First-principles data

Calculations on SrLa₃Mg₄ in I4/mmm with r2SCAN+SOC (remark: doubtful: it includes the strain energy of another functional's geometry) yield an energy relative to the P4/mmm ordering of -2.442 meV/atom.
With PBEsol+DMFT, we obtain for TiCo₇ in Fm3̄m (biaxially strained by -1.5% in the (001) plane) a maximum dynamically screened moment of a d shell in the paramagnetic state of 0.496 μ_B, a largest instantaneous d-shell magnetic moment of 1.616 μ_B and a mass enhancement m*/m of 1.758.
With r2SCAN+rVV10, we obtain for CrP₂Se₆ in R3 (biaxially strained by +1.5% in the (0001) plane) a calculated E_gap of 0.00 eV.
Calculations on hexagonal LiO in P63/mmc (+1.5% uniaxial strain along [1-100]) with GLLB-SC yield a calculated E_gap of 4.69 eV. Measurements on unstrained LiO (P63/mmc) find an optical gap of 3.0 eV (powder, 295 K, UV/Vis diffuse reflectance).
With MACE-MPA-0 (machine-learned potential), we obtain for Ga7NP3As3 in R3m (remark: without LO-TO splitting) a top zone-centre optical mode of 529 1/cm.
Calculations on CuInSeS in P1 (ordered P1 structure with 58% unlike-atom pairs) with GGA-PBEsol yield a calculated E_gap of 0.00 eV. In the lab, CuInSeS (alloy, I-42d) shows a band gap of 1.2 eV.
With optB88-vdW, we obtain for TiCo₂IrSi₅ in P3m1 a N(E) within ~0.2 eV of E_F of 0.558 states/eV per atom.
With LDA, we obtain for Sr2IrRhZn4 in Amm2 (+1.12% shear strain between [001] and [100]) a N(E) within ~0.2 eV of E_F of 0.498 states/eV per atom.
Calculations on Cu₉Ni₂Au in P4/mmm with PBEsol+SOC yield a N(E) within ~0.4 eV of E_F of 0.512 states/eV per atom.
With r²SCAN, we obtain for MoCr₂Ge in Ama2 (pressurized to 3 GPa) a N(E) within ~0.2 eV of E_F of 0.656 states/eV per atom.
With r²SCAN, we obtain for Ta₂Nb₇ in C2/m (pressurized to 6 GPa) (remark: doubtful: the k-mesh, or the interpolation on it, may be too coarse) a lattice constant a of 13.58 Å, a length of lattice vector b of 4.616 Å and a lattice parameter c of 5.381 Å.
Calculations on Pb₃O₄ in Pbam with LDA yield a calculated E_gap of 1.15 eV. Measurements on Pb3O4 (red lead, P42/mbc) find a band gap of 2.14 eV.
With GGA-PBEsol, we obtain for PtCo₄Ni₃ in Pmm2 a cell volume per atom of 11.1 Å³/atom.
With HSE06@PBE, we obtain for orthorhombic CsPbBr3 in Pnma (-0.5% biaxial strain in the (010) plane) a calculated direct band gap of 3.776 eV.
Calculations on MgGaSiN3 in Cc with HSE06 yield a shortest Si nearest-neighbour distance of 1.714 Å and a maximum distance from Si to its first-shell neighbors of 1.775 Å.
Calculations on TaS2 in P42/mnm with LDA yield a N(E) within ~0.2 eV of E_F of 0.466 states/eV per atom.
Calculations on Ti₄Si₂CN in P3̄m1 with LDA yield a calculated E_gap of 0.00 eV.
Calculations on Sc₄PdPt₂Ga in R3̄m with r²SCAN yield a N(E) within ~0.2 eV of E_F of 0.517 states/eV per atom.
Calculations on ordered In₀.₅Ga₀.₅P in P3m1 with HSE06@PBE yield a calculated direct band gap of 1.446 eV. When In0.5Ga0.5P (alloy, F-43m) is measured, the band gap is 1.85 eV (direct).
Calculations on CO in Pnma with HSE06+D3 yield a maximum distance from O to its first-shell neighbors of 1.131 Å.
Calculations on B₂PSb in P3m1 with AM05 (remark: doubtful: it includes the strain energy of another functional's geometry) yield a formation energy per atom of 0.12 eV atom⁻¹.
Calculations on Hf2NbWC4 in C2/m with GGA-PBEsol yield a calculated E_gap of 0.00 eV.
Calculations on B2 CoGa in Pm3̄m (+1.2% uniaxial strain parallel to [001]) with GW (G₀W₀@PBE) yield a calculated E_gap of 0.00 eV.
With r2SCAN+rVV10, we obtain for YScGaN₃ in Imm2 a conduction-band effective mass of 0.38 m₀.
Calculations on CO₂ in Cmce with rev-vdW-DF2 yield an energy relative to the R3̄c phase of -2.04 meV/atom.
With GGA-PBEsol, we obtain for In₂AlN₂Sb in P3̄m1 a formation energy per atom of -0.17 eV atom⁻¹.
With r²SCAN, we obtain for Y₃Si₂C₂ in I4/mmm (cell parameters taken from U₃Si₂C₂) (remark: without LO-TO splitting) a top zone-centre optical mode of 893 1/cm.
With r²SCAN, we obtain for NiTe5 in Cmmm a cell volume per atom of 30.9 Å³/atom.
With OFR2, we obtain for C₁₂H₁₀I₂CdN₂O₄ in P1̄ a directional harmonic mean hole mass ⟨1/m_h*⟩⁻¹ of 0.803 m₀.
With LDA, we obtain for Ti₄PbSiC₂ in P6̄m2 a cell volume per atom of 13.5 Å³/atom.
Calculations on Cu₆V₂S₄TeSe₃ in Cm with r²SCAN yield a shortest Se nearest-neighbour distance of 2.338 Å and a maximum distance from Se to its first-shell neighbors of 2.434 Å.
Calculations on SnS₂ in Fd3̄m with GGA-PBEsol yield a calculated direct band gap of 1.166 eV. As measured, SnS2 (CdI2 type (C6), P-3m1) has a smallest direct gap of 2.88 eV (direct transition, optical absorption).